At the SG4 level, Ba4 Br1 Ge1 I1 Te1 (space group P2/m) shows a theoretical band gap of 0.00 eV.
According to LDA, the (001) surface of CmAs (space group Fm3̄m) (5.8-Å-thick slab) has a density of states within about 0.2 eV of the Fermi level of 0.177 states/eV per atom, a spin polarisation near the Fermi level of 28.14 % and a largest spin moment on one atom of 6.642 μB.
At the MS-PBEl level, Cl substituting for C (site 2 of 3) in Ti8C5 (space group R-3m) (1 in 10) shows a density of states within about 0.4 eV of the Fermi level of 0.468 states/eV per atom.
When FeGe (P213) is measured, the ordered moment is 1 μB (for Fe). According to r2SCAN+rVV10, cubic FeGe has a density of states within about 0.4 eV of the Fermi level of 0.632 states/eV per atom, a spin polarisation near the Fermi level of -44.65 % and a largest spin moment on one atom of 2.271 μB.
According to PBEsol, lutetium cobalt germanide (LuCo₂Ge₂) (space group I4/mmm) has a density of states within about 0.2 eV of the Fermi level of 0.589 states/eV per atom.
According to r²SCAN, ordered Hf₁.₅Zr₀.₅TaWSi₂ (space group Pm) has a volume of 17.0 Å³/atom.
According to r²SCAN, a C-for-N substitution in manganese tin nitride (Mn₃SnN) (space group Pm3̄m) (sublattice concentration 1/7) has a density of states within about 0.4 eV of the Fermi level of 0.668 states/eV per atom, a spin polarisation near the Fermi level of -56.44 %, a net spin moment of the cell of 73.77 μB and a largest spin moment on one atom of 3.349 μB.
According to TPSS, ordered Sr₀.₅Ca₀.₅Mg₂AsP (space group Cmmm) has a formation energy of -0.87 eV/atom.
At the AM05 level, the (010) surface of barium lanthanum copper sulfide (BaLaCuS₃) (space group P2₁/m) (8.1-Å-thick slab) shows an ionization potential of 3.92 eV.
According to PBEsol, the (110) surface of quaternary Heusler CrFeCoGe (8.0-Å-thick slab) (remark: doubtful) has a mean distance to the nearest neighbour of 2.344 Å, a distance between the film's outermost nuclei of 6.236 Å and a shortest distance between two atoms of 2.223 Å.
According to HSE06, a neutral Hf vacancy (3-fold site) in Hf4GaN2 (space group P21/m) (28-atom cell, from the pure elements) (remark: doubtful: it includes the strain energy of another functional's geometry) has a formation energy of 2.14 eV.
According to vdW-DF-cx, the (110) surface of SrMg₄ intermetallic (space group I4/m) (10.2-Å-thick slab) has a work function of 3.05 eV.